At the r2SCAN+rVV10 level, Ho₆O₁₂Os [R3̄] shows an average volume per atom of 13.1 Å³ per atom.
According to DFT (r2SCAN), AuBa₃In [Fmmm] has an average volume per atom of 38.3 Å³ per atom.
According to r2SCAN+rVV10, PbSe₃Te [Pnma] has an average volume per atom of 29.9 Å³ per atom.
According to DFT (r2SCAN), AcAu₃Ge [I4mm] has an average volume per atom of 22.6 Å³ per atom.
At the DFT (r2SCAN) level, Ba4Ga3Si [Pmm2] shows an average volume per atom of 34.8 Å³ per atom.
According to DFT (r2SCAN), EuGe2-type Ge₂Sr has an average volume per atom of 25.4 Å³ per atom. Experiment gives it a volume of 25.11 Å³/atom (diffraction).
According to HSE06+D3, pyroxene-type BiGaO₃ has an average volume per atom of 13.5 Å³ per atom.
At the DFT (r2SCAN) level, β-GaHO₂ [Pmn2₁] shows an average volume per atom of 7.9 Å³ per atom. Measurements on GaHO2 (Pnma) find a volume of 8.19 Å³/atom (diffraction).
According to r2SCAN+rVV10, Cu₂MoO₄ [C2/c] has an average volume per atom of 12.0 Å³ per atom.
According to DFT (r2SCAN), K3IrO4 [P2/c] has an average volume per atom of 15.5 Å³ per atom.
At the HSEsol level, ordered MgSn₀.₉₃₇₅Si₀.₀₆₂₅AsP [C2] shows an average volume per atom of 25.4 Å³ per atom.
At the DFT (r2SCAN) level, GaIrLi [P6₃/mmc] shows an average volume per atom of 12.8 Å³ per atom.
At the DFT (r2SCAN) level, β-AgO₃V [Cm] shows an average volume per atom of 12.5 Å³ per atom. In the lab, AgO3V (C2/c) shows a volume of 14.08 Å³/atom (diffraction).
According to r2SCAN+rVV10, Bi₄Sm₅Te [I4/m] has an average volume per atom of 32.2 Å³ per atom.
At the r2SCANh level, CrO₂₄Pb₈Zr₇ [Pm3̄m] shows an average volume per atom of 13.9 Å³ per atom.
According to optB86b-vdW, Na2PdS2 [Cmc21] has an average volume per atom of 19.9 Å³ per atom.
According to r2SCAN+rVV10, NbRuSb half-Heusler has an average volume per atom of 19.3 Å³ per atom.
According to DFT (r2SCAN), Mg16CdAl12 [I-43m] has an average volume per atom of 19.8 Å³ per atom.
At the DFT (r2SCAN) level, Ba7Sr8Pb(O2)16 [P1] shows an average volume per atom of 15.7 Å³ per atom.
According to DFT (r2SCAN), Y2ReAl3 [R-3m] has an average volume per atom of 19.4 Å³ per atom.
At the r2SCAN+rVV10 level, AuRbSe₃Sn [C2/m] shows an average volume per atom of 32.0 Å³ per atom.
According to DFT (PBEsol), Nb₈Ta [I4/mmm] has an average volume per atom of 17.6 Å³ per atom.
At the r2SCAN+rVV10 level, C₄H₆O₂N₄ [Cmcm] shows an average volume per atom of 8.5 Å³ per atom. Experimentally, it has a volume of 9.20 Å³/atom (299 K, diffraction).
At the DFT (r2SCAN) level, Ga₃Pd₂Sr [P6/mmm] shows an average volume per atom of 18.6 Å³ per atom.
At the r2SCANh level, ordered Hg₀.₁₂₅Zn₁.₈₇₅TaN₃ [P1] shows an average volume per atom of 12.7 Å³ per atom.
According to r2SCAN+rVV10, AgGaHg₂Te₄ [I4̄] has an average volume per atom of 32.4 Å³ per atom.
According to DFT (r2SCAN), Ca₂Ga₃ [Cmcm] has an average volume per atom of 24.2 Å³ per atom.
According to hybrid DFT (HSE06), trirutile F₆GeLi₂ has an average volume per atom of 10.4 Å³ per atom. When F6GeLi2 (P321) is measured, the volume is 10.48 Å³/atom (diffraction).
According to DFT (PBEsol), MgNi₃P₂ [C2/m] has an average volume per atom of 12.3 Å³ per atom.
At the r2SCAN+U level, Ca₁₂Fe₈O₄₈Si₅Zr₇ [P1̄] shows an average volume per atom of 12.3 Å³ per atom.
According to HSEsol, CaCd₈Mg₇Se₁₂Te₄ [P1] has an average volume per atom of 28.9 Å³ per atom.
According to r2SCAN+rVV10, CaNbO₄ [P1̄] has an average volume per atom of 13.9 Å³ per atom.